We ran PBEsol on Au<sub>2</sub>AsPO<sub>8</sub> (space group C2, monoclinic) and found that its calculated band gap E<sub>g</sub> is 1.85 eV. When Zr4FeCo (space group I422) is calculated with r²SCAN, the average DOS within approximately ±0.4 eV of the Fermi level is 0.935 states/eV per atom. We ran r²SCAN on Y2Pt3Al (space group P63/mmc) and found that its cell length a is 5.551 angstrom and its cell parameter along the c axis is 8.296 angstrom. When NaSrBO3 (space group C2/m) is calculated with QSGW, the calculated band gap E<sub>g</sub> is 7.81 eV. We ran r2SCAN+rVV10 on neutral Va<sub>Si</sub> in Ba<sub>3</sub>SiCl<sub>2</sub> (space group Immm, orthorhombic) (calculated in a cell of 30 atoms) and found that its calculated ε(lowest unoccupied) − ε(highest occupied) is 0.000 eV. When SnSi<sub>2</sub>Ge<sub>3</sub> (space group C2/m, monoclinic) is calculated with HSEsol, the calculated band gap E<sub>g</sub> is 0.43 eV. When AlSn5Ge8Te14 (space group P1) (close pair) is calculated with PBEsol (remark: doubtful), the pairwise interaction energy ΔE<sub>int</sub> (positive = repulsive) is -0.209 eV. When a freestanding sheet of Hf<sub>2</sub>PtSe<sub>3</sub>Te<sub>3</sub> is calculated with WC, the electron affinity (EA) is 4.56 eV. When Cu<sub>Mg</sub> (next to 3 Ga, 2 Mg and 3 Zn) in Mg<sub>10</sub>Zn<sub>3</sub>Ga<sub>3</sub> intermetallic (space group P-62m, hexagonal) (1 of 20 replaced) is calculated with PBEsol (remark: doubtful), the average DOS within approximately ±0.4 eV of the Fermi level is 0.368 states/eV per atom. When a neutral Ir-on-W antisite in NbWIr2 (space group Pmmm) (32-atom cell) is calculated with r²SCAN, the average DOS within approximately ±0.4 eV of the Fermi level is 0.637 states/eV per atom. We ran PBEsol on chromium monosilicide (space group P4/nmm, tetragonal) and found that its formation enthalpy is -0.37 eV/atom. In experiments on CrSi (P213), the formation enthalpy is -15 kcal/mol (298 K). We ran r²SCAN on neutral Va<sub>Mg</sub> (site 2 of 2) in magnesium cadmium fluoride Mg<sub>3</sub>CdF<sub>8</sub> (space group Cmmm, orthorhombic) (calculated in a cell of 24 atoms) and found that its total magnetization of the cell is 2 μ_B and its max. atomic spin moment m<sub>s</sub> is 0.376 μ_B. We ran HSE06 on the (100) facet of indium gallium aluminum arsenide InGa<sub>3</sub>Al<sub>2</sub>As<sub>6</sub> (space group C2, monoclinic) (18.2 Å thick film) and found that its average distance from each atom to its closest neighbor is 2.463 angstrom, its vertical distance between the film's topmost and bottommost nuclei is 17.00 angstrom and its shortest interatomic distance is 2.424 angstrom. When Na<sub>Sn</sub> in tin titanium oxide Sn<sub>2</sub>TiO<sub>4</sub> (space group P4<sub>2</sub>/mbc, tetragonal) (1 of 8 replaced) is calculated with r²SCAN, the energy of substitution is -0.53 eV. We ran WC on As substituting for Si in wadsleyite (Mg2SiO4) (space group Imma) (1 in 4) (remark: doubtful: it includes the strain energy of another functional's geometry) and found that its energy of substitution is 6.46 eV. We ran HISS on Mg substituting for In (next to 2 Ga and 10 In) in In6Ga (space group C2/m) (1 in 24) and found that its average DOS within approximately ±0.4 eV of the Fermi level is 0.332 states/eV per atom. When the (100) facet of UAsS (space group P4/nmm, tetragonal) (3.8 Å thick film) is calculated with HSE06, the calculated band gap E<sub>g</sub> is 0.00 eV. Measurements on bulk UAsS (P4/nmm) find a band gap of 0 eV (a metal, no gap). When the (100) facet of rubidium silver gold hydride Rb<sub>2</sub>AgAuH<sub>6</sub> (space group I4/mmm, tetragonal) (11.7 Å thick film) is calculated with r²SCAN, the electron affinity (EA) is 2.03 eV. We ran PBEsol on a neutral Sn vacancy in UNi2Sn (space group Fm-3m) (32-atom cell) (remark: doubtful) and found that its average DOS within approximately ±0.4 eV of the Fermi level is 1.600 states/eV per atom, its near-E<sub>F</sub> spin polarization is 40.53 % and its total magnetization of the cell is 9.823 μ_B. When the iron copper titanium silicide FeCuTi<sub>4</sub>Si<sub>4</sub> (space group Cm, monoclinic) is calculated with r²SCAN, the mean atomic volume is 14.0 Å^3/atom. When neutral Mg<sub>Co</sub> in magnesium cobalt nickel carbide MgCoNi<sub>2</sub>C (space group P4/mmm, tetragonal) (30-atom cell, chemical potentials of the pure elements) is calculated with PBEsol, the defect formation enthalpy ΔH<sub>f</sub> is 1.45 eV. We ran mTASK on the (001) facet of hafnium tin oxide HfSnO<sub>4</sub> (space group P2/c, monoclinic) (10.5 Å thick film) and found that its calculated min. direct gap is 4.212 eV. We ran r²SCAN on V<sub>2</sub>MoFe intermetallic (space group Fm-3m, cubic) and found that its average DOS within approximately ±0.2 eV of the Fermi level is 0.391 states/eV per atom. When Ca<sub>3</sub>Au<sub>4</sub> intermetallic (space group R-3, rhombohedral) is calculated with r²SCAN, the cell length a is 13.73 angstrom and the cell parameter along the c axis is 5.965 angstrom. We ran r²SCAN on Pb<sub>In</sub> (site 1 of 2) in indium aluminum arsenide In<sub>2</sub>Al<sub>5</sub>As<sub>7</sub> (space group R3m, rhombohedral) (1 of 6 replaced) and found that its energy of substitution is 1.68 eV. When a neutral Zn interstitial in Mg3Y3Ir2Zn (space group P31m) (27-atom cell) is calculated with MS-PBEl, the average DOS within approximately ±0.4 eV of the Fermi level is 0.615 states/eV per atom. We ran TM on the (100) facet of TaWMo<sub>2</sub> intermetallic (space group Immm, orthorhombic) (11.1 Å thick film) (remark: doubtful: it includes the strain energy of another functional's geometry) and found that its surface energy σ is 4.13 J m⁻². When the (100) surface of Ti3Pt2NiSi3 (space group Imm2) (8.1 Å film) is calculated with SevenNet-l3i5+D3(BJ) (machine-learned potential), the surface energy σ is 2.34 J m⁻². When the (101) facet of Ti<sub>2</sub>Ag intermetallic (space group I4/mmm, tetragonal) (5.6 Å thick film) is calculated with LDA, the average DOS within approximately ±0.2 eV of the Fermi level is 1.544 states/eV per atom. When the (100) facet of Ti<sub>2</sub>BN (space group Cmcm, orthorhombic) (7.8 Å thick film) is calculated with N12, the average DOS within approximately ±0.2 eV of the Fermi level is 0.552 states/eV per atom. When the (110) facet of SrAgBi intermetallic (space group F-43m, cubic) (5.0 Å thick film) is calculated with HSE06, the electron affinity (EA) is 2.74 eV. When Se<sub>Sb</sub> (site 2 of 8) in gallium aluminum antimonide Ga<sub>5</sub>Al<sub>3</sub>Sb<sub>8</sub> (space group Cm, monoclinic) (1 of 24 replaced) is calculated with HSE06 (remark: doubtful: it includes the strain energy of another functional's geometry), the energy of substitution is 0.37 eV.